DFT results

- cubic Laves phase HfZn2: PBEsol electronic DOS in a window of about ±0.2 eV centered on the Fermi energy 1.124 states/eV per atom, directionally averaged bare plasma frequency 3.937 eV, direction-averaged ρλ 9.336 10⁻¹⁶ Ω m²
- TaN in P-62m: r²SCAN electronic DOS in a window of about ±0.2 eV centered on the Fermi energy 0.085 states/eV per atom
- antifluorite magnesium stannide, at 3 GPa: revPBE (remark: doubtful) electronic DOS in a window of about ±0.2 eV centered on the Fermi energy 0.059 states/eV per atom
- alpha-tin in #227: WC+SOC electronic DOS in a window of about ±0.2 eV centered on the Fermi energy 0.080 states/eV per atom
- YAu2 in #139: WC electronic DOS in a window of about ±0.2 eV centered on the Fermi energy 0.362 states/eV per atom, mean magnitude of the group velocity on the Fermi surface 6.450 10⁵ m/s
- B2 LaCd, at 2 GPa: PBEsol electronic DOS in a window of about ±0.2 eV centered on the Fermi energy 1.233 states/eV per atom, mean magnitude of the group velocity on the Fermi surface 3.504 10⁵ m/s, Voigt–Reuss–Hill shear modulus 18.67 GPa, VRH Young's modulus 50.64 GPa, second-order elastic constant C11 65.87 GPa, second-order elastic constant C12 55.20 GPa
- AgMo3 in #123: PBE electronic DOS in a window of about ±0.2 eV centered on the Fermi energy 0.988 states/eV per atom, mean magnitude of the group velocity on the Fermi surface 3.247 10⁵ m/s, Voigt–Reuss–Hill shear modulus 59.51 GPa, VRH Young's modulus 160.7 GPa, second-order elastic constant C11 223.4 GPa, second-order elastic constant C12 155.4 GPa
- MoP in P-6m2, +4.5% biaxial strain in the (10-10) plane: vdW-DF electronic DOS in a window of about ±0.2 eV centered on the Fermi energy 0.476 states/eV per atom, mean magnitude of the group velocity on the Fermi surface 5.263 10⁵ m/s, directionally averaged bare plasma frequency 4.865 eV, direction-averaged ρλ 12.09 10⁻¹⁶ Ω m², strain energy per atom 71.53 meV/atom, mean in-plane stress (negative in compression) 15.64 GPa
- alpha-titanium in #194: PBEsol electronic DOS in a window of about ±0.2 eV centered on the Fermi energy 1.066 states/eV per atom, mean magnitude of the group velocity on the Fermi surface 2.748 10⁵ m/s, directionally averaged bare plasma frequency 3.927 eV, in-plane Drude plasma frequency 3.898 eV, ħω_p,c 3.983 eV, direction-averaged ρλ 11.42 10⁻¹⁶ Ω m²; vs experimental value: plasma energy = 2.52 eV (Drude fit by eye to infrared optical constants)
- NiRuAl in #156: PBEsol electronic DOS in a window of about ±0.2 eV centered on the Fermi energy 0.930 states/eV per atom, mean magnitude of the group velocity on the Fermi surface 2.420 10⁵ m/s, Voigt–Reuss–Hill shear modulus 94.58 GPa, VRH Young's modulus 247.2 GPa, second-order elastic constant C11 353.7 GPa, second-order elastic constant C12 151.9 GPa
- LaAuSn in P63mc, on the lattice of LaAuGe: r²SCAN (remark: doubtful) electronic DOS in a window of about ±0.2 eV centered on the Fermi energy 0.264 states/eV per atom
- antiperovskite Ti3InC: vdW-DF2 electronic DOS in a window of about ±0.2 eV centered on the Fermi energy 0.803 states/eV per atom
- Ta2WN3 in #174: PBEsol electronic DOS in a window of about ±0.2 eV centered on the Fermi energy 0.370 states/eV per atom, Voigt–Reuss–Hill shear modulus 142.2 GPa, VRH Young's modulus 373.6 GPa, second-order elastic constant C11 485.6 GPa, second-order elastic constant C12 270.5 GPa, second-order elastic constant C13 220.4 GPa
- TaZrC2 in P-4m2: r²SCAN electronic DOS in a window of about ±0.2 eV centered on the Fermi energy 0.328 states/eV per atom, mean magnitude of the group velocity on the Fermi surface 5.971 10⁵ m/s
- YP (yttrium phosphide) in #225: PBE electronic DOS in a window of about ±0.2 eV centered on the Fermi energy 0.103 states/eV per atom
- LiSnP in P4/nmm: RPBE electronic DOS in a window of about ±0.2 eV centered on the Fermi energy 0.447 states/eV per atom